HSE06+D3(BJ) run on MgSiO3 (Pmma) finished: computed min. direct gap = 6.647 eV, hole eff. mass (directional harmonic avg.) = 1.940 m0 [experiment: MgSiO3 (enstatite, Pbca): band gap 8.8 eV (300 K, normal-incidence specular reflectance)]
GW (G0W0 from r2SCAN) run on GaAl2P3 (C222_1, orthorhombic) finished: computed min. direct gap = 2.376 eV
DD-RSH-CAM run on LiInO2 (I-42d) finished: computed min. direct gap = 4.561 eV
TM run on AlBP2 (P3m1, trigonal), pressure: 3 GPa finished: computed min. direct gap = 1.491 eV
GW (G0W0 from r2SCAN) run on ZnS (P3m1, trigonal) finished: computed min. direct gap = 3.664 eV [experiment: ZnS (sphalerite, F-43m): band gap 3.7 eV (0 K)]
QSGW run on CsNaPH (P3m1, trigonal), pressure: 3 GPa finished: computed min. direct gap = 3.538 eV
HSE06 run on wurtzite BAs (P63mc), at 4 GPa finished: computed min. direct gap = 3.164 eV [experiment: BAs (F-43m) at ambient pressure: smallest direct gap 4.12 eV (298 K, ellipsometry)]
DD-RSH-CAM run on ScZn2SbO6 (R3, rhombohedral), +3.6% strain applied along the [0001] axis finished: computed min. direct gap = 5.763 eV
HSE06 run on RbLiCaTe2 (I-4m2, tetragonal) finished: computed min. direct gap = 3.413 eV
B3LYP run on LiYPtSn (F-43m) finished: computed min. direct gap = 2.204 eV
HSE06 run on Ga2AlB2Sb5 (R3m) finished: computed min. direct gap = 0.209 eV
HSE06 run on stannite Cu2CdSnS4 (I-42m, tetragonal), -1.2% strain applied along the [001] axis finished: computed min. direct gap = 1.163 eV, total energy per atom referenced to zero strain = 0.414 meV/atom, σ_uniaxial (tensile > 0) = -0.507 GPa [experiment: unstrained Cu2CdSnS4 (tetragonal, I-42m): band gap 1.4 eV]
TASK run on B2NAs (P-4m2, tetragonal), pressure: 2.5 GPa finished: computed min. direct gap = 0.234 eV
PBEsol+D3 run on Sr2Zn2O2SeTe (P3m1, trigonal) finished: computed min. direct gap = 0.722 eV
HSE06 run on Cs3RbLi2P2 (Pm, monoclinic), +3% strain applied along the [100] axis finished: computed min. direct gap = 1.577 eV
TASK run on Rb2K2SeS (Pmn21), +1% biaxial strain in the (010) plane finished: computed min. direct gap = 4.909 eV
DD-RSH-CAM run on Cs3RbCu2P2 (Pm, monoclinic), -3.6% isotropic strain within the (100) plane finished: computed min. direct gap = 2.160 eV
rVV10 run on Bi2H2ClI3 (P3m1, trigonal) finished: computed min. direct gap = 1.062 eV
HSE06 run on CsLi2F3 (Immm, orthorhombic) finished: computed min. direct gap = 9.448 eV
HSE06 run on MgSnN2 (I-42d, tetragonal), +1% strain applied along the [100] axis finished: computed min. direct gap = 2.165 eV [experiment: unstrained MgSnN2 (alloy, Fm-3m): band gap 2.3 eV]
r²SCAN run on CaPbSe2 (P4/mmm) finished: computed min. direct gap = 0.976 eV
AM05 run on monoclinic Ga2S3 (Cc), +2.4% biaxial strain in the (001) plane, other dimensions held finished: computed min. direct gap = 1.788 eV [experiment: unstrained Ga2S3 (monoclinic, Cc): band gap 3.05 eV (single crystal, 300 K, thermoreflectance)]
HSE06 run on LiCa4Ga3N6 (Im-3m, cubic) finished: computed min. direct gap = 2.152 eV, hole eff. mass (directional harmonic avg.) = 0.742 m0, G_VRH = 35.07 GPa, Hill-averaged Young's modulus = 89.48 GPa, elastic constant C11 = 121.9 GPa, elastic constant C12 = 38.74 GPa
HSE06 run on β-Ge3N4 (P6_3/m, hexagonal) finished: computed min. direct gap = 3.765 eV
PBEsol+D3(BJ) run on chalcopyrite Ga0.5Al0.5As (I-42d, tetragonal) finished: computed min. direct gap = 1.209 eV
r²SCAN run on AlIn3P3Sb (Pm, monoclinic) finished: computed min. direct gap = 0.618 eV
HSE06 run on ordered CdS0.8Te0.2 (I-4, tetragonal) finished: computed min. direct gap = 1.868 eV [experiment: CdS0.8Te0.2 (alloy, wurtzite, P63mc): optical gap 2.0 eV (film, direct allowed transition, optical transmission)]
rVV10 run on CdS (R3m), +1.5% biaxial strain in the (0001) plane finished: computed min. direct gap = 0.844 eV [experiment: unstrained CdS (P63mc): band gap 2.5 eV]
optB86b-vdW run on Y2ZnGeO6 (R3, rhombohedral) finished: computed min. direct gap = 3.464 eV
LDA run on NaCaCdSb (F-43m, cubic), in the NaCaCdBi lattice finished: computed min. direct gap = 0.258 eV
evGW0@r2SCAN run on ZnSiS3 (R-3, rhombohedral) finished: computed min. direct gap = 3.188 eV
ωB97X run on wolframite-type GaNbO4 finished: computed min. direct gap = 9.889 eV